Calculated properties

rhombohedral Sc₂SbSe (R3̄m, rhombohedral), (112̄0) biaxial strain, ε = -3.6% by r2SCAN meta-GGA → volume 21.8 Å³ per atom
orthorhombic Y₃InS₆ (Cmc2₁, orthorhombic) by SevenNet-0 (machine-learned potential) → volume 24.0 Å³ per atom
tetragonal TaCo₄Si₅ (P4/mmm, tetragonal), fixed TaCo₄Al₅ cell by DFT (PBEsol) → bulk modulus 152 GPa
Cd3Be2Se5 (Imm2) by mBEEF → calculated smallest direct gap 1.961 eV
rhombohedral CdInPS (R3m, rhombohedral) by HSE06 hybrid DFT → calculated smallest direct gap 1.604 eV, shear modulus (Hill average) 27.34 GPa, Young's modulus (Hill average) 71.90 GPa, elastic constant C11 108.5 GPa, elastic constant C12 45.68 GPa, elastic constant C13 39.55 GPa
trigonal Ba₃NbFe₂S₉ (P3̄m1, trigonal) by r2SCAN meta-GGA → density of states within about 0.4 eV of the Fermi level 0.434 states/eV per atom, spin polarisation near the Fermi level -25.13 %, largest spin moment on one atom 3.507 μB
orthorhombic GaVSe₄ (Pnc2, orthorhombic) by DFT (PBEsol) → volume 20.2 Å³ per atom
tetragonal Sc₅IrIn₄ (P4/mmm, tetragonal), (001) biaxial strain, ε = +1% by MACE-MPA-0 (machine-learned potential) → energy relative to the unstrained cell 0.758 meV/atom, mean in-plane stress, positive in tension 0.538 GPa
rhombohedral CaLaPTe (R3m, rhombohedral) by r2SCAN meta-GGA → volume 30.1 Å³ per atom
orthorhombic SrCaY₄O₈ (Amm2, orthorhombic) by HSE06 hybrid DFT → calculated smallest direct gap 4.722 eV
Zr5Al4 (P63/mcm) by r2SCAN meta-GGA → lattice constant a 8.442 Å, lattice constant c 5.792 Å, density 5.241 g/cm³, mean distance to the nearest neighbour 2.857 Å [lab value: a = 8.447, c = 5.81 Å]
NaCl-type mercuric telluride, external pressure of 4 GPa by HSE06 hybrid DFT → calculated band gap 0.00 eV [lab value: HgTe (zincblende, F-43m) at ambient pressure: band gap = 0.0 eV (298 K, zero-gap, direct)]
Pt8Zr (I4/mmm), on the lattice of Pt8Al by r2SCAN meta-GGA → mean distance to the nearest neighbour 2.758 Å, mean distance from the Zr site to its 12 nearest neighbours 2.761 Å
Ne (Fm-3m) by r2SCAN+D3(BJ)-ATM+SOC → volume 17.3 Å³ per atom
CuInSTe (R3m) by DFT (PBEsol) (remark: without LO-TO splitting) → top optical phonon 261 cm⁻¹
rhombohedral CaS₂C₂O₆F₆ (R3̄, rhombohedral), (0001) biaxial strain, ε = +2.4% by evGW@r2SCAN → calculated smallest direct gap 11.33 eV
Pb3HgSe4 (P4/mmm) by PET-OMAD-S (machine-learned potential) → bulk modulus 51 GPa
tetragonal V₄Re (I4/m, tetragonal) by DFT (PBEsol) → volume 13.3 Å³ per atom
rhombohedral C₆H₁₈Cr₂N₁₂ (R3̄, rhombohedral), -0.8% uniaxial strain parallel to [11̄00] by r2SCAN0 → net moment 0.16 μB per atom
monoclinic FePt₃Co₈ (P2/m, monoclinic) by DFT (PBEsol) → mean distance from the Co site to its 12 nearest neighbours 2.553 Å
orthorhombic Ni₂Ru₇ (Immm, orthorhombic) by HISS → calculated band gap 0.00 eV
PdNi2Cd (P4/mmm) by PET-OMat-S (machine-learned potential) → bulk modulus 142 GPa
monoclinic Ti₄Mo₃ (Cm, monoclinic) by PET-MAD-S 1.6 (machine-learned potential) → volume 16.4 Å³ per atom
rhombohedral elemental bismuth, (101̄0) biaxial strain, ε = -2% by r2SCAN meta-GGA → lattice constant c 12.11 Å, density 9.695 g/cm³, mean distance to the nearest neighbour 3.057 Å, shortest distance from Bi to its first shell of neighbours 3.057 Å, longest distance from Bi to its first shell of neighbours 3.580 Å, strain normal to the (10-10) plane 1.627 % [lab value: unstrained Bi (R-3m): a = 4.55, c = 11.85 Å, density = 9.78 g/cm³]
rhombohedral Sc₆TeO₁₂ (R3̄, rhombohedral), external pressure of 8 GPa by CHGNet 0.3.0 (machine-learned potential) → volume 11.1 Å³ per atom
Hf3Ga2 (P4/mbm), +3% biaxial strain in the (001) plane by mBEEF → volume 18.8 Å³ per atom
tetragonal Nb₄W (I4/m, tetragonal) by r2SCAN+SOC → density of states within about 0.2 eV of the Fermi level 1.142 states/eV per atom
rhombohedral Na₂LiCu₃C₆ (R32, rhombohedral) by r2SCAN meta-GGA → calculated band gap 1.68 eV
Ta5CN4 (R-3m) by r2SCAN meta-GGA (remark: doubtful) → density of states within about 0.2 eV of the Fermi level 0.366 states/eV per atom
Zr3ZnIn2 (P4/mmm) by PET-MAD-S 1.6 (machine-learned potential) → bulk modulus 88 GPa
rhombohedral Sn₃Zn₂SeTe₄ (R3m, rhombohedral) by DFT (PBEsol) → density 6.734 g/cm³, mean distance to the nearest neighbour 2.948 Å, lattice constant a 4.215 Å, lattice constant c 51.76 Å, mean distance from the Sn site to its 6 nearest neighbours 3.055 Å
GdCo2Ge2 (I4/mmm) by DFT (PBEsol) (remark: not the ground state) → lowest optical phonon at the zone centre (negative if imaginary) 118.9 cm⁻¹